Calculated properties

HfSn2S4Se2 in Cm | r²SCAN+D3(BJ) | theoretical band gap: 0.72 eV
orthorhombic Hf2ScMn3Ge3 in Amm2 | PET-OMat-S (machine-learned potential) | shear modulus (Hill average): 68.01 GPa | Young's modulus (Hill average): 171.1 GPa | highest zone-centre vibration of the computed cell: 293.1 cm⁻¹ | energy of mixing from ScMnGe and HfMnGe in the P-62m structure: 0.929 meV/atom | Poisson's ratio (Hill average): 0.258 | longitudinal speed of sound in a polycrystal: 4.816 km/s
Hg4Zn3Se2Te5 in R3m, +0.8% biaxial strain in the (11-20) plane | PET-OMAD-S (machine-learned potential) | energy relative to the unstrained cell: 0.933 meV/atom | mean in-plane stress, positive in tension: 0.611 GPa
tetragonal HfPt2Cu in I4/mmm | DFT-HSE06 | density of states within about 0.2 eV of the Fermi level: 0.298 states/eV per atom | mean Fermi velocity: 7.077 10⁵ m/s | shear modulus (Hill average): 85.68 GPa | Young's modulus (Hill average): 226.3 GPa | elastic constant C11: 268.7 GPa | elastic constant C12: 177.6 GPa
trigonal ordered Ba0.5Sr0.5AlGaO4 in P-3 | r²SCAN+D4 | mean electron mass: 0.40 m_e
MgLu2Ag in Fm-3m | PBEsol+SOC | density of states within about 0.2 eV of the Fermi level: 0.863 states/eV per atom | mean Fermi velocity: 3.559 10⁵ m/s
rhombohedral Ti3S3Se2Te in R3 | HISS (remark: doubtful) | theoretical smallest direct gap: 0.696 eV
tetragonal TiRu in P4/mmm | DFT-r2SCAN | resistivity from phonons at 300 K (in the basal plane): 5.287 μΩ cm | resistivity from phonons at 300 K (along c): 5.290 μΩ cm | electron-phonon coupling constant λ: 0.130 | electrons' mean free path at 300 K: 37.18 nm
trigonal LaPtSbO6 in P312, under biaxial strain of +1.6% in the (0001) plane | DFT-r2SCAN | volume: 14.1 Å³/atom
tetragonal NaBaAs in P4/nmm | DFT (LDA) | volume: 28.4 Å³/atom
monoclinic CdSnSTe in Cm | PET-OMat-S (machine-learned potential) | volume: 32.7 Å³/atom
tetragonal Mg3ZrRh4 in P4/mmm | MS1 | density of states within about 0.2 eV of the Fermi level: 0.351 states/eV per atom
Sr2CaSe3 in P-3m1 | SOGGA | elastic constant C13: 32.90 GPa | elastic constant C33: 78.42 GPa | elastic constant C44: 39.87 GPa | Poisson's ratio (Hill average): 0.236 | longitudinal speed of sound in a polycrystal: 4.465 km/s | transverse speed of sound in a polycrystal: 2.624 km/s
tetragonal LiClF in I4/mmm | DFT-HSE06 | energy of formation: -1.84 eV/atom
hexagonal Sr2Ge3Al in P-6m2 | DFT-HSE06 (remark: doubtful) | density of states within about 0.2 eV of the Fermi level: 0.401 states/eV per atom
Li6YLuSb4 in C2/m | DFT-HSE06 | theoretical smallest direct gap: 0.173 eV
Mo3Ag in Cmmm | PET-OMAD-S (machine-learned potential) | shear modulus (Hill average): 53.44 GPa | Young's modulus (Hill average): 148.0 GPa | Poisson's ratio (Hill average): 0.384 | longitudinal speed of sound in a polycrystal: 5.198 km/s | transverse speed of sound in a polycrystal: 2.253 km/s | elastic Debye temperature: 303.2 K
tetragonal ordered PbS0.4Se0.6 in I4/mmm | PET-OMAD-S (machine-learned potential) | lowest optical phonon at the zone centre (negative if imaginary): 13.72 cm⁻¹
tetragonal Cs3Au2Br in P4/mmm | DFT-r2SCAN | lowest optical phonon at the zone centre (negative if imaginary): 28.97 cm⁻¹
orthorhombic SnS2 in Pbcn | MACE-MPA-0 (machine-learned potential) (remark: without LO-TO splitting) | top optical phonon: 298 cm-1; vs experiment: SnS2 (P-3m1): highest zone-centre phonon = 339 cm⁻¹ (single crystal, room-temperature far-infrared reflectivity)
hexagonal ScNiGe in P-62m | DFT-PBEsol | lowest optical phonon at the zone centre (negative if imaginary): 94.62 cm⁻¹ | resistivity from phonons at 300 K (in the basal plane): 38.86 μΩ cm | resistivity from phonons at 300 K (along c): 18.11 μΩ cm | electron-phonon coupling constant λ: 0.285 | electrons' mean free path at 300 K: 5.875 nm
trigonal PbGe3C2 in P3m1, pressurized to 5 GPa | SOGGA (remark: doubtful) | density of states within about 0.2 eV of the Fermi level: 0.199 states/eV per atom
tetragonal BaMgSbF in P4/nmm | DFT-PBEsol | energy of formation: -1.98 eV/atom
trigonal YScAu2Ge2 in P3m1, under biaxial strain of +0.8% in the (0001) plane | rev-vdW-DF2 | volume: 19.9 Å³/atom
orthorhombic Ta2WVC4 in Pmm2 | DFT-r2SCAN | volume: 10.7 Å³/atom
LiIrS2 in R-3m | DFT-r2SCAN | density: 6.807 g/cm³ | mean distance to the nearest neighbour: 2.466 Å | lattice constant a: 3.606 Å | lattice constant c: 17.11 Å | mean distance from the Li site to its 6 nearest neighbours: 2.661 Å
tetragonal La3Cd2 in I4/mmm | HSEsol | theoretical band gap: 0.00 eV
hexagonal NaBrF2 in P63/mmc, uniaxial strain ∥ [0001]: -1.5%, transverse dimensions constant | DFT (LDA) | energy relative to the unstrained cell: 1.017 meV/atom | uniaxial stress, positive in tension: -1.342 GPa
tetragonal Al2SSe2 in I41md | MACE-MPA-0 (machine-learned potential) | shear modulus (Hill average): 8.60 GPa | Young's modulus (Hill average): 23.24 GPa | elastic constant C11: 68.57 GPa | elastic constant C12: 15.16 GPa | elastic constant C13: 8.28 GPa | elastic constant C33: 42.57 GPa
hexagonal Ti2VAlC2 in P63mc | DFT-PBEsol (remark: without LO-TO splitting) | top optical phonon: 688 cm-1
3R-ScCuO2, -1.2% uniaxial deformation along [0001] | DFT-HSE06 | theoretical smallest direct gap: 3.686 eV; vs experiment: unstrained ScCuO2 (3-layer polytype, R-3m): optical gap = 3.88 eV (powder, UV-vis absorption spectra)
Y2IrSi in Amm2, +1% uniaxial strain along [001] | DFT-PBEsol | density of states within about 0.2 eV of the Fermi level: 0.686 states/eV per atom | mean Fermi velocity: 3.050 10⁵ m/s | energy relative to the unstrained cell: 0.461 meV/atom | uniaxial stress, positive in tension: 0.763 GPa